Computed values

Crystal & Space group & System & Theory & Remark & Calculated electronic band gap [eV] & measured \\
\hline
La4AgS7 & C2/m & +2.4% biaxial strain in the (010) plane, other dimensions held & GGA-PBEsol & doubtful: a missing or small moment may come from starting with too little spin, or none & 0.00 & - \\
Ga2Al2AsSb3 & Pmm2 & Pm order & HSE & - & 0.92 & - \\
Rb4HfS4 & I-42m & at 2 GPa & HSE & - & 3.55 & - \\
YCu2BiO2Se2 & Cm & - & HSE & - & 1.84 & - \\
Fe6PtPdNi2 & P4mm & -1.5% biaxial strain in the (001) plane & HSE & - & 0.00 & - \\
MgTcF6 & R-3 & at 5 GPa & MS0 & - & 0.00 & - \\
TiZrCN & R3m & -1.6% uniaxial strain along [1-100] & HSE & - & 0.00 & - \\
LiLuNiGe & F-43m & - & HISS & - & 0.76 & - \\
C15H26O3S & P1 & - & MGGAC & - & 4.98 & - \\
Li2SiSeO6 & R3 & - & HSE & - & 5.62 & - \\
ZrSn2S4Se2 & Cm & +2.4% uniaxial strain along [010], other dimensions held & HSE06+D3 & - & 1.38 & - \\
rock salt magnesium oxide & - & - & GW (G0W0@HSE06) & - & 8.20 & band gap = 7.8 eV (direct) \\
AlGaO3 & C2/c & on the lattice of ScGaO3 & r2SCANh & - & 3.33 & AlGaO3 (alloy, R-3c): band gap = 6.45 eV (film, XPS energy-loss onset) \\
AgLiIn2Te4 & C2 & - & revM06 & - & 3.20 & - \\
MoW3S8 & Imm2 & -1.5% uniaxial strain along [100], other dimensions held & LDA & - & 0.92 & Mo0.25W0.75S2 (alloy, P63/mmc): optical gap = 1.9 eV (1 layer, reflectance contrast at room temperature) \\
UFe4C4 & I4/m & - & optB88-vdW & - & 0.00 & - \\
CuNiSbS3 & P212121 & +1% biaxial strain in the (001) plane & GGA-PBEsol & - & 0.25 & - \\
YCoC & P4_2/mmc & - & HSE & - & 0.00 & band gap = 0 eV (a metal, no gap) \\
In2Ga5Bi7 & R3m & - & MS0 & - & 0.00 & - \\
C6H9N5Pd & P-1 & - & r2SCAN+D3(BJ) & - & 3.44 & - \\
gallium antimonide & Pa-3 & +0.8% biaxial strain in the (111) plane & GGA-PBEsol & - & 0.00 & unstrained GaSb (zincblende, F-43m): band gap = 0.73 eV (300 K) \\
C6H4ClNO2 & P1 & - & PBEsol+D3(BJ) & - & 3.07 & - \\
ordered PbSe0.5S0.5 & P4/mmm & +4.5% shear strain between [001] and [110] & HSE & - & 0.55 & unstrained PbSe0.5S0.5 (alloy, Fm-3m): band gap = 0.33 eV (300 K) \\
Fr2PdF5 & P4/mmm & +1% biaxial strain in the (001) plane, other dimensions held & GGA-PBEsol & - & 0.00 & - \\
MoSn2 & Fddd & - & SCAN+rVV10 & - & 0.00 & - \\
SrCd2P2 & P-3m1 & - & HSE06@PBE & - & 1.55 & band gap = 1.29 eV (a direct gap, at 298 K, by photoluminescence, on a powder) \\
Ca2N2Cl & C2/c & - & mBEEF & - & 0.00 & - \\
Pd2Cu2Ag3 & Cm & +3% biaxial strain in the (010) plane, other dimensions held & LDA & - & 0.00 & - \\
ordered Cs1.5Rb1.5Bi & P3m1 & -0.8% biaxial strain in the (0001) plane & HSE & - & 0.29 & - \\
4BS (Pb5SO8) & - & +1% biaxial strain in the (001) plane & HSE & - & 3.34 & - \\
La2RhPdB2N2 & C222 & - & GGA-PBEsol & doubtful: it relaxed to a cell whose proportions differ from the given one's by over 8% & 0.00 & - \\
Pb3MgSe4 & R-3m & +0.75% uniaxial strain along [1-100] & HSE & - & 0.78 & - \\